RaMnTeO6 [P312, no. 149] was studied in DD-r²SCANH, where its theoretical band gap Eg equals 4.63 eV.
Within optB88-vdW, Ba2ScBiPb2O9 [Cmmm, no. 65] (using the Ba2ScBiTi2O9 cell parameters) (remark: doubtful) is found to have a harmonic average of the effective mass of holes over crystal directions of 0.949 m₀.
Pb2KCuS2F2 [P-4m2, no. 115] (using the Pb2AgCuS2F2 cell parameters) was studied in PBEsol, where its theoretical band gap Eg equals 1.20 eV.
Within HSE06, ZnCdSn4O6 [Pm, no. 6] is found to have a theoretical Eg^dir of 1.964 eV.
Within PBEsol, ZnHg4Se2Te3 [I-4m2, no. 119] (-0.5% (001) biaxial strain) is found to have a strain energy of 0.227 meV per atom and a mean in-plane stress (negative in compression) of -0.221 GPa.
Within AM05, Hf4Fe3Pt [Pmmm] (spins ferromagnetic) (remark: doubtful: it includes the strain energy of another functional's geometry) is found to have a ΔHf of -0.47 eV per atom.
MnCr6Al5 [Cmmm] was studied in PBEsol (remark: doubtful), where its 589 nm reflectivity equals 57.72 %, its refractive index n (λ = 589 nm) equals 3.757, its 589 nm extinction coefficient equals 3.594, its refractive index n (λ = 193 nm) equals 2.300 and its 193 nm extinction coefficient equals 1.883.
Within LDA, NaAuSe [P63/mmc, no. 194] is found to have a softest optical mode frequency at q = 0 (negative if unstable) of 18.03 cm^-1.
Sc5Hf3N8 [R-3m, no. 166] was studied in r²SCAN+rVV10, where its theoretical band gap Eg equals 0.00 eV.
Within LDA, CoPt [P4/nmm] (remark: doubtful) is found to have a MCA energy (positive for easy-axis anisotropy) of 0.526 meV per atom and a magnetocrystalline anisotropy constant K (K > 0 for an easy axis) of 6.699 MJ/m³. In experiments on CoPt (L1_0), the magnetic anisotropy constant is 4.9 MJ/m³ (298 K, uniaxial constant Ku).
CoPd2 [Cmcm] (spins up-down-up-down) was studied in LDA, where its DOS near EF (about ±0.4 eV) equals 1.808 states/eV per atom, its largest local spin magnetic moment μ_spin equals 1.607 μB and its relative energy vs. the run started with all spins parallel equals 242.5 meV per Co atom.
Y3Te2S2 [C2/m] was studied in PET-MAD-S 1.6 (machine-learned potential) (remark: without LO-TO splitting), where its top zone-centre optical mode equals 277 cm^-1.
Within SevenNet-0 (machine-learned potential), La5CSe4 [I4, no. 79] is found to have a ΔHf of -1.66 eV per atom.
ZnY2Pd3 [P4/mmm] (on the lattice of MgY2Pd3) was studied in r²SCAN+SOC (remark: doubtful: the k-mesh, or the interpolation on it, may be too coarse), where its DOS near EF (about ±0.2 eV) equals 0.512 states/eV per atom.
Within r2SCAN, GaBi [I4/m, no. 87] (under 2 GPa pressure) is found to have a volume change of -3.807 %.
InNbF8 [Amm2, no. 38] was studied in TASK, where its theoretical band gap Eg equals 5.61 eV.
Within HSE06, stannite Cu2CdSnS4 [I-42m, no. 121] (uniaxial strain ∥ [100]: -0.5%) is found to have a c-axis length of 10.93 Å, a mass per unit volume of 4.696 g/cm^3, a nearest-neighbor distance averaged over all atoms of 2.376 Å, a minimum distance from Cu to its nearest neighbors of 2.341 Å, a maximum first-shell Cu–neighbour separation r_max of 2.342 Å and a mean lateral strain ε_lat of 0.196 %. As measured, unstrained Cu2CdSnS4 (stannite, I-42m) has a = 5.586, c = 10.834 Å (300 K). As measured, unstrained Cu2CdSnS4 (tetragonal, I-42m) has a density of 4.766 g/cm³ (X-ray density).
VNO2F6 [Cmmm] was studied in LDA (remark: doubtful: it relaxed to a cell whose proportions differ from the given one's by over 8%), where its volume per atom equals 10.4 Å³ per atom.
moganite (SiO2) [C2/c, no. 15] (+0.8% (010) biaxial strain) was studied in non-SCC DFTB (tight binding), where its volume per atom equals 12.8 Å³ per atom. Experiment gives unstrained SiO2 (C2/c) a volume of 12.67 Å³/atom (298 K, diffraction).
LaMn2SiN [Cmcm, no. 63] (uniaxial strain ∥ [100]: -0.75%) was studied in r2SCAN, where its lattice parameter a equals 3.844 Å, its cell length b equals 11.41 Å, its c-axis length equals 7.290 Å, its mass per unit volume equals 6.040 g/cm^3, its nearest-neighbor distance averaged over all atoms equals 2.195 Å and its minimum distance from N to its nearest neighbors equals 1.927 Å.
RbIF6 [R-3m, no. 166] was studied in PET-MAD-S 1.6 (machine-learned potential), where its softest optical mode frequency at q = 0 (negative if unstable) equals -63.32 cm^-1.
Within PET-OMat-S (machine-learned potential), ZrSn2 [I41/amd, no. 141] is found to have a Voigt–Reuss–Hill shear modulus of 37.38 GPa, a Young's modulus (Voigt–Reuss–Hill average) of 96.43 GPa, a single-crystal elastic constant C11 of 120.1 GPa, a single-crystal elastic constant C12 of 75.29 GPa, a single-crystal elastic constant C13 of 50.17 GPa and a single-crystal elastic constant C33 of 104.7 GPa.
Within r2SCAN, Mg2CuGaSe4 [I-4, no. 82] (under 2 GPa pressure) is found to have a theoretical Eg^dir of 1.613 eV.
Within GFN1-xTB (tight binding), Ir7Sn [Fm-3m, no. 225] is found to have a bulk modulus of 228 GPa.